Computed values

* ordered Si$_{0.25}$Ge$_{0.75}$ (space group P$\bar{4}$m2, No. 115), -2% equibiaxial strain in (001): DFT-PBE (remark: doubtful: it includes the strain energy of another functional's geometry) strain energy 23.92 meV per atom
* In$_3$GaP$_3$Bi (space group Pmm2, No. 25): DFT-PBEsol theoretical density 5.615 g/cm^3, mean nearest-neighbour distance 2.518 Å, a 4.180 Å, unit-cell parameter b 8.494 Å, c 5.964 Å, avg. NN distance at the Bi site (4 neighbors) 2.825 Å
* Sb4S3Se3 (space group P21/m): DFT-HSE06 calculated band gap 1.4 eV; vs expt.: Sb4S3Se3 (alloy, Pnma): band gap = 1.33 eV (nanostructure, optical absorption)
* MnO$_2$ (space group P4$_2$nm, No. 102), under an applied pressure of 8 GPa: MACE-MPA-0 (machine-learned potential) volume per atom 9 A^3/atom; vs expt.: MnO2 (P42/mnm) at ambient pressure: volume = 9.30 Å³/atom (diffraction)
* rutile GeO$_2$, +2% axial strain along [001] at fixed cross-section: HSE06@PBE calculated band gap 3.1 eV; vs expt.: unstrained GeO2 (rutile, P42/mnm): band gap = 4.68 eV (10 K, optical absorption)
* KNbO3 (space group Pm-3m): SevenNet-0+D3(BJ) (machine-learned potential) formation energy from the elements -2.5 eV per atom; vs expt.: KNbO3 (orthorhombic perovskite, Amm2): formation enthalpy = -1336 kJ/mol (powder, 298 K, oxide melt solution calorimetry with thermochemical cycle)
* 2H-AlP: DFT-PBEsol formation energy from the elements -0.6 eV per atom; vs expt.: AlP (sphalerite, F-43m): formation enthalpy = -166.6 kJ/mol
* n = 2 Ruddlesden–Popper Sr$_3$Ti$_2$O$_7$, uniaxial [110] strain of -2.4%: DFT-PBE volume per atom 13 A^3/atom; vs expt.: unstrained Sr3Ti2O7 (I4/mmm): volume = 12.92 Å³/atom (diffraction)
* VPt2Se4Te2 (space group P-3m1), +1% biaxial strain in the (0001) plane: PBE+D3(BJ) volume per atom 22 A^3/atom
* Nd$_2$CrAl$_3$ (space group P6$_3$/mmc, No. 194): DFT-PBE volume per atom 23 A^3/atom
* InGaZnO$_4$ (space group R3m, No. 160), uniaxial [0001] strain of -1.5%: DFT-PBEsol CBM effective mass 0.19 m_e; vs expt.: unstrained InGaZnO4 (amorphous): electron mass = 0.34 m_e
* TaPI (space group P$\bar{6}$m2, No. 187): r2SCAN+D3(BJ) a 3.636 Å, c 24.31 Å, theoretical density 8.085 g/cm^3, mean nearest-neighbour distance 2.621 Å, shortest Ta–X distance (X in the first shell) 2.422 Å, first-shell Ta bond distance (max.) 2.819 Å
* wurtzite SiGe (space group P63mc): SevenNet-0 (machine-learned potential) formation energy from the elements 0.0 eV per atom
* TiZr$_2$NbSi$_4$ (space group Pmm2, No. 25): DFT (LDA) density of states within about 0.2 eV of the Fermi energy 0.571 states/eV per atom
* Al$_2$GaN$_3$ (space group Cm, No. 8): DFT-PBE calculated band gap 3.3 eV; vs expt.: Al2GaN3 (alloy, P63mc): band gap = 4.87 eV (film, optical transmittance and reflectance)
* NaLiCo$_2$O$_4$ (space group Pmm2, No. 25): DFT-PBE calculated band gap 0.0 eV